When B₄AlSb₃As₂ (Imm2, #44) is calculated with BEEF-vdW, the mean atomic volume is 18.6 Å^3/atom.

We ran r²SCAN+D3(BJ) on HfTaSe2Te2 (Cm) and found that its mean atomic volume is 26.0 Å^3/atom.

We ran SevenNet-l3i5 (machine-learned potential) on Pt2CoAl3 (P4/mmm) and found that its mean atomic volume is 13.7 Å^3/atom.

We ran r2SCAN on Mg4Pt2AgPd5 (C2/m) and found that its mean atomic volume is 15.7 Å^3/atom.

We ran r2SCAN on PtIrW₂ (P4/mmm, #123) and found that its mean atomic volume is 15.1 Å^3/atom.

We ran r2SCAN on In₂Au₃PdNi₃ (Cm, #8) and found that its mean atomic volume is 15.4 Å^3/atom.

When Cu₂PbO₃ (Cmmm, #65) is calculated with PBEsol (remark: doubtful: it relaxed to a cell whose proportions differ from the given one's by over 8%), the mean atomic volume is 13.5 Å^3/atom.

We ran r2SCAN on La₆PSb₅ (C2/m, #12) and found that its mean atomic volume is 34.0 Å^3/atom.

In experiments on ZrSi2 (Cmcm), the volume is 16.79 Å³/atom (diffraction). We ran HSE06 on ZrSi₂ (P2₁/m, #11) and found that its mean atomic volume is 16.5 Å^3/atom.

We ran r²SCAN+rVV10 on CoPSe (Pbca, #61) and found that its mean atomic volume is 14.6 Å^3/atom.

When Sn₂SrCs₂S₄ (C2/m, #12) is calculated with LDA, the mean atomic volume is 29.4 Å^3/atom.

We ran PBEsol on Pt₅Sc (P6/mmm, #191) and found that its mean atomic volume is 17.2 Å^3/atom.

When CuAg₃ (P6̄m2, #187) is calculated with PBEsol, the mean atomic volume is 15.5 Å^3/atom.

When Ti₃CN₂ (P4/nmm, #129) is calculated with PBEsol, the mean atomic volume is 9.5 Å^3/atom.

When RuTl₂Cl₂Br₄ (C2/m, #12) is calculated with r2SCAN, the mean atomic volume is 29.2 Å^3/atom.

When SnInCu₂ (Pmc2₁, #26) is calculated with r2SCAN, the mean atomic volume is 17.8 Å^3/atom.

When Sb₃Se₄ (C2/m, #12) is calculated with BEEF-vdW, the mean atomic volume is 30.3 Å^3/atom.

When Sc₂Se₃ (R3̄c, #167) is calculated with SevenNet-l3i5+D3(BJ) (machine-learned potential), the mean atomic volume is 23.7 Å^3/atom.

We ran SevenNet-0 (machine-learned potential) on NiHfP (Pnma, #62) and found that its mean atomic volume is 13.9 Å^3/atom.

When ZnCd₂Se₃ (Cmc2₁, #36) is calculated with HSE06, the mean atomic volume is 26.9 Å^3/atom.

We ran HISS on In₂Ag₃Au₃ (Pmmm, #47) and found that its mean atomic volume is 18.4 Å^3/atom.

We ran r2SCAN on SnNi₂Pu₂ (P4/mbm, #127) (remark: not the ground state) and found that its mean atomic volume is 20.1 Å^3/atom.

We ran r2SCAN on Li₂TeF₆ (P312, #149) and found that its mean atomic volume is 11.7 Å^3/atom.

When Ag₇ZnPt (Imm2, #44) is calculated with PET-OMat-S (machine-learned potential), the mean atomic volume is 17.1 Å^3/atom.

We ran HSE06 on Sr₄SbTe₂Cl (I4/mmm, #139) and found that its mean atomic volume is 36.4 Å^3/atom.

When Rh₄IrNb₅ (P4/mmm, #123) is calculated with PET-OMAD-S (machine-learned potential), the mean atomic volume is 15.4 Å^3/atom.

We ran PBEsol on Zn₅Pd (Amm2, #38) and found that its mean atomic volume is 13.9 Å^3/atom.

When MgO3 (Aea2) is calculated with PBEsol, the mean atomic volume is 9.3 Å^3/atom.

We ran r2SCAN on Pd₃Te₂ (Cmcm, #63) and found that its mean atomic volume is 19.8 Å^3/atom.

We ran r2SCAN on IrV₃Zr₂ (P6₃/mmc, #194) and found that its mean atomic volume is 16.5 Å^3/atom.

We ran r2SCAN on SnHfS₂ (R3̄m, #166) and found that its mean atomic volume is 23.8 Å^3/atom.

When ordered InTe₀.₇₅S₀.₂₅ (Pm, #6) is calculated with PBEsol, the mean atomic volume is 28.0 Å^3/atom.